{"formula": "SrCaNi", "sg": "P2_1/m, no. 11", "xc": "r2SCAN+rVV10", "atomic volume [Å^3/atom]": 32.0}
{"formula": "NeW54", "sg": "P-4m2", "case": "no spin", "xc": "r2SCAN", "atomic volume [Å^3/atom]": 15.9}
{"formula": "fergusonite samarium niobate", "xc": "r2SCAN+rVV10", "atomic volume [Å^3/atom]": 12.8}
{"formula": "Ba15MgTe8O40", "sg": "P1, no. 1", "xc": "r2SCANh", "atomic volume [Å^3/atom]": 15.5}
{"formula": "β′-molybdenum trioxide", "xc": "r2SCAN", "atomic volume [Å^3/atom]": 13.4, "experiment": "volume 13.34 Å³/atom (diffraction)"}
{"formula": "Mg4Hf12N15F", "sg": "I4/mmm, no. 139", "case": "no spin", "xc": "r2SCAN", "atomic volume [Å^3/atom]": 11.4}
{"formula": "CoSc7Br12", "sg": "R-3, no. 148", "xc": "r2SCAN+rVV10", "atomic volume [Å^3/atom]": 26.2}
{"formula": "Cu16Zn8Ge8OS31", "sg": "Cm, no. 8", "xc": "r2SCANh", "atomic volume [Å^3/atom]": 18.3}
{"formula": "Co4MnS8", "sg": "C2/m, no. 12", "xc": "r2SCAN", "atomic volume [Å^3/atom]": 15.6}
{"formula": "AgCuHgSnSe4", "sg": "I-4, no. 82", "xc": "HSE06+D3", "atomic volume [Å^3/atom]": 25.3}
{"formula": "Fe2WO6", "sg": "P4_2/mnm, no. 136", "xc": "r2SCAN+U", "atomic volume [Å^3/atom]": 10.7, "experiment": "Fe2WO6 (Pbcn): volume 10.59 Å³/atom (diffraction)"}
{"formula": "Ge7WTe16", "sg": "I-4, no. 82", "xc": "r2SCAN+rVV10", "atomic volume [Å^3/atom]": 33.4}
{"formula": "Mn2Pd5Au5", "sg": "C2/m, no. 12", "xc": "r2SCAN+rVV10", "atomic volume [Å^3/atom]": 15.7}
{"formula": "La4Ir6O19", "sg": "I23, no. 197", "xc": "r2SCAN", "atomic volume [Å^3/atom]": 12.8}
{"formula": "MgPuO4", "sg": "Cmmm, no. 65", "xc": "r2SCAN", "atomic volume [Å^3/atom]": 12.3}
{"formula": "CsTbS2", "sg": "P6_3/mmc, no. 194", "xc": "r2SCAN+rVV10", "atomic volume [Å^3/atom]": 28.8}
{"formula": "HfMoSi", "sg": "Pnma", "xc": "r2SCAN", "atomic volume [Å^3/atom]": 16.4}
{"formula": "SrLa2Se4", "sg": "I-42d, no. 122", "xc": "r2SCAN", "atomic volume [Å^3/atom]": 27.5}
{"formula": "NbAs2 (niobium diarsenide)", "sg": "C2/m, no. 12", "xc": "r2SCAN", "atomic volume [Å^3/atom]": 18.2, "experiment": "volume 18.01 Å³/atom (295 K, diffraction)"}
{"formula": "Y2InSn3", "sg": "Amm2, no. 38", "xc": "r2SCAN", "atomic volume [Å^3/atom]": 26.1}
{"formula": "Th5GeSb4", "sg": "I4/m, no. 87", "xc": "r2SCAN+rVV10", "atomic volume [Å^3/atom]": 31.2}
{"formula": "SmPd2Ga", "sg": "Pnma, no. 62", "xc": "r2SCAN", "atomic volume [Å^3/atom]": 18.7}
{"formula": "Ga2V3O8", "sg": "Cmce, no. 64", "xc": "r2SCAN+rVV10", "atomic volume [Å^3/atom]": 10.6}
{"formula": "YAgBi2", "sg": "P4/nmm, no. 129", "xc": "r2SCAN", "atomic volume [Å^3/atom]": 26.5}